DFT results

* Hg3BrF5 [Cm]: r²SCAN+D4 theoretical band gap 1.02 eV
* InSb2Se4Br [P3m1, no. 156]: r²SCAN+rVV10 theoretical band gap 0.63 eV; vs expt.: InSb2Se4Br (C2/m): band gap = 1.35 eV (UV-vis diffuse reflectance)
* GeICl [P63mc]: r²SCAN+rVV10 theoretical band gap 2.60 eV
* cubic ThO2: DD-r²SCANH with spin-orbit coupling theoretical band gap 6.91 eV; vs expt.: band gap = 6.0 eV (fluorite)
* Mg3TeF4 [P-4m2]: HSE06 theoretical band gap 2.39 eV
* Sr2GeSe4 [Ama2, no. 40]: r²SCAN+rVV10 theoretical band gap 2.12 eV; vs expt.: band gap = 2.0 eV (optical)
* TiRb2As2 [Ibam, no. 72]: r²SCAN+rVV10 theoretical band gap 0.54 eV
* ThGeSiN4 [I-4, no. 82]: HSE06 theoretical band gap 4.43 eV
* Tl8B2Se6BrCl [P1, no. 1]: DD-r²SCANH with spin-orbit coupling theoretical band gap 2.02 eV
* Rb4Hg3Sn3F18 [P-3]: HSE06 theoretical band gap 3.11 eV
* HfCaLi2F8 [I-4, no. 82]: DD-r²SCANH with spin-orbit coupling theoretical band gap 13.04 eV
* AsSBr [Pna21, no. 33]: HSE06+D3 theoretical band gap 2.90 eV; vs expt.: AsSBr (phase not stated): band gap = 2.5 eV (temperature dependence of conductivity)
* AgReO4 [I41/a]: HSE06 theoretical band gap 3.61 eV
* SnMgN2 [P-4m2, no. 115]: HSE06 theoretical band gap 2.03 eV; vs expt.: SnMgN2 (alloy, Fm-3m): band gap = 2.3 eV
* RaLiF3 [R-3m, no. 166]: r²SCAN+rVV10 theoretical band gap 8.34 eV
* KNa(NO2)2 [C2/m]: r2SCAN theoretical band gap 2.80 eV
* In4RbBr5 [P4/mmm, no. 123]: r2SCAN theoretical band gap 1.74 eV
* PbBrF [P-6m2, no. 187]: HSE06 theoretical band gap 3.64 eV
* GaZn2CuS4 [Pmn21, no. 31]: HSE06 theoretical band gap 2.73 eV
* Cs3NaHBr5 [P63/m]: HSE06 theoretical band gap 5.50 eV
* Ca3SbN [P63/mmc]: HSE06 theoretical band gap 1.55 eV
* CsPO2Se [P-1, no. 2]: HSE06 theoretical band gap 4.63 eV
* NiRe3 [P63/mmc, no. 194]: r2SCAN theoretical band gap 0.00 eV
* Rb2N3Br [I4/mmm, no. 139]: HSE06 theoretical band gap 5.60 eV